First-principles data

ordered AlSb0.75As0.25 (space group Pm-3m, cubic) was studied in DFT-LDA (remark: doubtful), where its density of electronic states g(E) within roughly 0.4 eV on either side of the Fermi level equals 0.467 states/eV per atom.

Within PET-OMat-S (machine-learned potential), InScCu2O2Te2 (space group P4mm, tetragonal) (at 10 GPa) is found to have a lowest Γ-point phonon frequency excluding acoustic modes (imaginary reported as negative) of 59.33 cm⁻¹.

Within MACE-MPA-0 (machine-learned potential), Lu2O2S (space group P-3m1, trigonal) is found to have an average volume per atom of 15 Å³ per atom.

Within r²SCAN, RhPt3 (space group Pm-3m) (remark: doubtful) is found to have a density of electronic states g(E) within roughly 0.2 eV on either side of the Fermi level of 1.743 states/eV per atom and a Fermi-surface average of vF of 3.190 10⁵ m/s.

BaNa2HfSe3S (space group Cm, monoclinic) was studied in AM05, where its calculated lowest direct band-gap energy E_dir equals 2.266 eV.

BaSrSnTe3 (space group C2/m) was studied in GGA-PBEsol (remark: doubtful), where its harmonic average of the effective mass of holes over crystal directions equals 0.456 m0.

Within AM05, Zr2ZnAl3 (space group R-3m, rhombohedral) is found to have a density of electronic states g(E) within roughly 0.2 eV on either side of the Fermi level of 0.496 states/eV per atom.

Within MS-PBEl, VTaAl6 (space group P4/mmm, tetragonal) is found to have a formation energy of -0.3 eV atom⁻¹.

Within r²SCAN, Cu2ZnSiSSe3 (space group Cm, monoclinic) (+1.6% biaxial strain in the (001) plane, other dimensions held) (remark: without LO-TO splitting) is found to have an ω_max(Γ) of 436 cm⁻¹.

ZnAgCl3 (space group P-31m, trigonal) was studied in GGA-PBEsol, where its CBM effective mass equals 0.31 m0.

Within HSE, RbBaHgAs (space group F-43m) is found to have a calculated band-gap energy of 1.1 eV.

Within PET-MAD-S 1.6 (machine-learned potential), Ba2P (space group I4/mmm, tetragonal) (remark: without LO-TO splitting) is found to have an ω_max(Γ) of 223 cm⁻¹.

MgHf3O4 (space group Pm-3m, cubic) was studied in r²SCAN, where its density of electronic states g(E) within roughly 0.2 eV on either side of the Fermi level equals 0.535 states/eV per atom.

Within HSE, VMo3Cu4Al4 (space group I4mm, tetragonal) (at 16 GPa) is found to have a density of electronic states g(E) within roughly 0.4 eV on either side of the Fermi level of 0.319 states/eV per atom.

Li2Cu (space group I4/mmm, tetragonal) was studied in r²SCAN, where its average volume per atom equals 14 Å³ per atom.

AuIrO2 (space group P63/mmc) was studied in MACE-MPA-0 (machine-learned potential), where its elastic constant C44 equals 30.54 GPa, its Poisson's ratio (Voigt–Reuss–Hill average) equals 0.424, its longitudinal sound velocity vl (polycrystalline) equals 3.353 km/s, its transverse acoustic velocity vT in polycrystalline form equals 1.216 km/s and its ΘD (elastic) equals 172.7 K.

Ti3W3Au2 (space group R32, rhombohedral) was studied in HSE, where its calculated band-gap energy equals 0.0 eV.

Pb4HgSSe4 (space group R3m, rhombohedral) was studied in HSE, where its formation energy equals -0.4 eV atom⁻¹.

Al3B2As5 (space group Imm2) was studied in r²SCAN+rVV10, where its calculated lowest direct band-gap energy E_dir equals 1.083 eV.

Hf2SiN4 (space group P-3m1, trigonal) was studied in SevenNet-0 (machine-learned potential) (remark: doubtful: the cell is unstable against strain in DFT), where its elastic constant C44 equals 11.91 GPa and its Poisson's ratio (Voigt–Reuss–Hill average) equals 0.412.

CoNiCuAl2 (space group P3m1, trigonal) (+3% shear strain between [0001] and [1-100]) was studied in GGA-PBEsol, where its density of electronic states g(E) within roughly 0.2 eV on either side of the Fermi level equals 0.570 states/eV per atom, its E(ε) − E(0) equals 1.825 meV/atom and its tangential stress equals 1.522 GPa.

Within GGA-PBEsol, Heusler FeCo2Ge (-0.8% uniaxial strain along [111]) is found to have a magnetic moment per atom of 1.3 Bohr magnetons per atom. Measurements on unstrained FeCo2Ge (Fm-3m) find a saturation moment per atom of 1.42 μB (polycrystal, saturation magnetisation at 5 K).

Within BEEF-vdW, InGa2P2As (space group I-4m2, tetragonal) (+1.2% biaxial strain in the (001) plane) is found to have an average volume per atom of 24 Å³ per atom.

La2LuNi2 (space group Cmmm) was studied in r²SCAN, where its average volume per atom equals 24 Å³ per atom.